Simulation summary

When Co2 In1 Mg1 in Fm-3m is calculated with HSE06, the computed band gap is 0.00 eV.
When Bi2 Cs2 O5 in P1 is calculated with PBEsol (remark: doubtful), the computed band gap is 1.59 eV.
We ran LDA on Li1 Lu1 Te2 in P-3m1 and found that its computed band gap is 0.65 eV.
We ran GW (G0W0@LDA) on B3 ZnO and found that its computed band gap is 2.27 eV. When it is measured, the band gap is 3.27 eV (zinc blende).
We ran HSE03 on ordered MgSe0.5Te0.5 in I-42d (-1.5% biaxial strain in the (100) plane) and found that its computed band gap is 3.04 eV.
When Ni1 Rh1 W2 in Pmm2 is calculated with HSE06, the computed band gap is 0.00 eV.
When spinel Ni2GeO4 (+2% biaxial strain in the (001) plane) is calculated with PBEsol0, the computed band gap is 4.39 eV.
We ran revTPSS on As4 Ga3 In2 P1 in R3m (remark: doubtful: the gap is so narrow that the bands may be crossed or inverted) and found that its computed band gap is 0.14 eV.
When Ba2 Li2 S5 Zr1 in C2/m (-1% biaxial strain in the (001) plane) is calculated with GW (G0W0@r²SCAN), the computed band gap is 2.34 eV.
When Co2 Nb1 Si2 in I4/mmm is calculated with PBEsol+DMFT, the computed band gap is 0.00 eV.
We ran PBEsol on InGaAl2N4 in I-42m (+2.4% biaxial strain in the (001) plane, other dimensions held) and found that its computed band gap is 1.64 eV.
We ran HSE06 on C1 Hf1 Sb1 Ti1 in P63mc and found that its computed band gap is 0.00 eV.
We ran QSGW on Mg1 Te1 in F-43m and found that its computed band gap is 4.34 eV. In the lab, it shows a band gap of 3.5 eV (quoted in the Experimental column of Table 1).
We ran AM05 on Be1 Te1 in P42/mnm (-2% uniaxial strain along [110]) and found that its computed band gap is 1.82 eV. Experiment gives unstrained Be1 Te1 (zincblende, F-43m) a band gap of 2.7 eV.
When ordered SnSe0.25Te0.75 in R-3m (on the lattice of Pb4SeTe3) is calculated with PBEsol, the computed band gap is 0.00 eV.
When HfTiWC2 in R3m is calculated with HSEsol, the computed band gap is 0.00 eV.
When Au1 La2 Si3 in P-6m2 is calculated with optB88-vdW, the computed band gap is 0.00 eV.
When Rb2CaMgSb2 in P-4m2 is calculated with optB88-vdW, the computed band gap is 1.13 eV.
When CH5NO2 in Pc (at 1 GPa) is calculated with DD-RSH-CAM, the computed band gap is 9.70 eV.
When S1 Sc2 Se3 Y2 in Pm (-3% biaxial strain in the (001) plane) is calculated with PBEsol, the computed band gap is 0.00 eV.
When Al2 Ga1 N2 P1 in Cm (+1.2% biaxial strain in the (100) plane) is calculated with LAK, the computed band gap is 1.07 eV.
When Cs4STe in R-3m is calculated with PBEsol0, the computed band gap is 3.30 eV.
When Al2 Co3 Ge1 in Cmmm is calculated with HSE06, the computed band gap is 0.00 eV.
When Rb1 S2 Y1 in P63/mmc (+1.5% biaxial strain in the (10-10) plane) is calculated with r²SCAN50+SOC, the computed band gap is 5.79 eV. Experiment gives Rb1 S2 Y1 (R-3m) an optical gap of 4.04 eV (at room temperature, from photoluminescence excitation spectra, on an Eu-doped single crystal).